{"compound": "Zr2SSe3", "space_group": "Pm", "method": "r2SCAN+D3(BJ)", "average distance from the Zr site to its 6 nearest neighbors [angstrom]": 2.658}
{"compound": "Ga2Au2S3Se", "space_group": "C2", "method": "DFT-HSE06", "average distance from the Au site to its 4 nearest neighbors [angstrom]": 2.633}
{"compound": "Sn2BeMgAs4", "space_group": "I-4", "method": "DFT-r2SCAN", "elastic stiffness coefficient c13 [GPa]": 45.16, "elastic stiffness coefficient c33 [GPa]": 96.63, "elastic stiffness coefficient c44 [GPa]": 43.31, "ν_VRH": 0.267, "longitudinal sound velocity v_l (polycrystalline) [km/s]": 4.693, "shear sound speed (polycrystalline) [km/s]": 2.646}
{"compound": "SnSi3Ge4", "space_group": "Pm", "method": "DFT-r2SCAN", "mean separation ⟨d⟩ between tin and its 4 closest neighbors [angstrom]": 2.575, "mean separation ⟨d⟩ between silicon and its 4 closest neighbors [angstrom]": 2.440}
{"compound": "H4PbNCl3", "space_group": "R3", "system": "at 12 GPa", "method": "DFT-r2SCAN", "remark": "without LO-TO splitting", "maximum zone-center phonon frequency (no LO-TO splitting) [1/cm]": 3297}
{"compound": "AlGa3P2Sb2", "space_group": "R3m", "system": "+2.4% axial strain in the [11-20] direction", "method": "DFT-r2SCAN", "average volume per atom [A^3/atom]": 24.9}
{"compound": "AuTi6As2", "space_group": "P-62m", "method": "DFT-r2SCAN", "ΔH_f [eV atom⁻¹]": -0.70}
{"compound": "CdCu2SiSTe3", "space_group": "Cm", "method": "DFT-PBEsol", "remark": "without LO-TO splitting", "maximum zone-center phonon frequency (no LO-TO splitting) [1/cm]": 428}
{"compound": "LiLa2RuO6", "space_group": "P21/c", "method": "BLYP", "remark": "not the ground state", "magnetic moment per atom [Bohr magnetons per atom]": 0.30}
{"compound": "Sc5N4", "space_group": "R-3m", "method": "rVV10", "average volume per atom [A^3/atom]": 13.2}
{"compound": "Mo4HfSc", "space_group": "F-43m", "system": "10 GPa", "method": "DFT-r2SCAN", "remark": "without LO-TO splitting", "maximum zone-center phonon frequency (no LO-TO splitting) [1/cm]": 354}
{"compound": "hexagonal SnMn3", "space_group": "P63/mmc", "method": "r2SCAN+rVV10", "density of states within about 0.2 eV of the Fermi energy [states/eV per atom]": 0.769, "spin polarization ratio near the Fermi energy [%]": -51.05, "largest local magnetic moment (spin contribution) [Bohr magnetons]": 3.776, "experimental value": "ordered moment 3 μB (hexagonal, AB-stacked breathing kagome, for Mn, neutron diffraction)"}
{"compound": "PdAuSn4", "space_group": "P4/mmm", "method": "DFT-PBEsol", "density of states within about 0.4 eV of the Fermi energy [states/eV per atom]": 0.459}
{"compound": "Lu2Al2GaN5", "space_group": "R-3m", "system": "-3.6% uniaxial strain along [1-100]", "method": "TASK", "theoretical E_g^dir [eV]": 2.672}
{"compound": "3R-MoS2", "space_group": "R3m", "system": "+1% uniaxial strain along [0001]", "method": "r2SCAN+D3(BJ)", "lattice parameter a [angstrom]": 3.170, "unit-cell edge length c [angstrom]": 18.58, "theoretical density [g/cm³]": 4.930, "average nearest-neighbor distance [angstrom]": 2.401, "shortest bond length from Mo to its first coordination sphere [angstrom]": 2.401, "longest Mo–X distance (X = first-shell neighbor) [angstrom]": 2.401, "experimental value": "unstrained MoS2 (3R, R3m): density 5.0098 g/cm³ (single crystal); unstrained MoS2 (rhombohedral, R3m): a = 3.16, c = 18.45 Å"}
{"compound": "Ru4CrTa3", "space_group": "Im-3m", "system": "at the lattice parameters of V3CrRu4", "method": "DFT-PBEsol", "lowest zone-center optical phonon frequency (negative if imaginary) [1/cm]": 28.04}